Simulation summary

| Formula | Space group | System | Theory | Remark | Result | expt. |
|---|---|---|---|---|---|---|
| Sr3CoFe2O6 | P4/mmm | - | PBEsol | - | volume 12.7 Å³ per atom | - |
| monoclinic Cu2SnHfO4 | Cm, #8 | - | rev-vdW-DF2 | - | volume 13.6 Å³ per atom | - |
| rhombohedral In3AlO6 | R3, #146 | -2% isotropic strain within the (10-10) plane | LDA | - | mean in-plane stress, positive in tension -6.077 GPa | - |
| monoclinic SiGe | Cm, #8 | - | r2SCAN | without LO-TO splitting | highest zone-center phonon frequency 486 cm⁻¹ | Si0.5Ge0.5 (diamond-type random alloy, Fd-3m): highest zone-centre phonon 490 cm⁻¹ (film, 300 K, Raman scattering) |
| SnTi2S6 | P-3m1 | - | rev-vdW-DF2 | - | volume 20.3 Å³ per atom | - |
| hexagonal CrNbS4 | P-6m2, #187 | -1.2% isotropic strain within the (0001) plane | rVV10 | doubtful | volume 18.0 Å³ per atom | - |
| trigonal SnSi3C4 | P3m1, #156 | - | HSE06@PBE | - | theoretical band gap 1.95 eV | - |
| C15 HfW2 | - | - | LDA | - | formation energy -0.15 eV per atom | - |
| trigonal In2Ga2SSe3 | P3m1, #156 | - | PET-OMat-S+D3(BJ) (machine-learned potential) | without LO-TO splitting | highest zone-center phonon frequency 284 cm⁻¹ | - |
| trigonal Ga2TeSe | P3m1, #156 | +2.4% isotropic strain within the (0001) plane | PBE+D3(BJ) | - | lattice constant a 4.032 Å; lattice constant c 31.85 Å; density 5.125 g/cm³; mean distance to the nearest neighbour 2.533 Å; shortest distance from Ga to its first shell of neighbours 2.445 Å; longest distance from Ga to its first shell of neighbours 2.666 Å | - |
| cubic MgIr2O4 | Fd-3m, #227 | - | PBE | - | formation energy -1.12 eV per atom | - |
| cubic SrIn | Pm-3m, #221 | - | MACE-MPA-0 (machine-learned potential) | - | volume 34.2 Å³ per atom | - |
| monoclinic TiTa2Nb2N5 | C2/m, #12 | +3% isotropic strain within the (010) plane | r2SCAN+SOC | - | density of states within about 0.2 eV of the Fermi level 0.348 states/eV per atom | - |
| rhombohedral Al5P2As3 | R3m, #160 | - | PBE | - | mean electron effective mass 0.33 electron masses | - |
| orthorhombic YScInN3 | Imm2, #44 | - | revPBE | - | theoretical band gap 1.25 eV | - |
| tetragonal In7AlP8 | P-42m, #111 | - | PBE | - | formation energy -0.28 eV per atom | - |
| rhombohedral La2ScAlO6 | R-3, #148 | [1-100] axis strained by +1%, remaining dimensions unchanged | PBE | - | energy relative to the unstrained cell 1.067 meV/atom; uniaxial stress, positive in tension 2.890 GPa | - |
| SrAg2Al2 | I4/mmm | on the lattice of SrAg2Sn2 | LDA | - | mean distance to the nearest neighbour 2.843 Å; mean distance from the Al site to its 5 nearest neighbours 2.721 Å | - |
| monoclinic AlGaB4N6 | Pm, #6 | -1% isotropic strain within the (001) plane | CHGNet 0.3.0 (machine-learned potential) | - | volume 7.4 Å³ per atom | - |
| hcp Er | - | - | PET-OMat-S (machine-learned potential) | - | volume 30.9 Å³ per atom | volume 30.64 Å³/atom (diffraction) |
| rhombohedral CdZnSi2O6 | R3, #146 | - | r2SCAN | doubtful | hole mass (harmonic mean over directions) 2.137 m_e | - |
| Zr2CN | P4/mmm | - | LDA | - | density of states within about 0.2 eV of the Fermi level 0.247 states/eV per atom; mean Fermi velocity 8.069 10⁵ m/s | - |
| In4PN3 | P-43m | - | GFN1-xTB (tight binding) | - | bulk modulus 73 GPa | - |
| AlSr2VO6 | P4/mmm | - | PBEsol | - | density of states within about 0.2 eV of the Fermi level 0.085 states/eV per atom | - |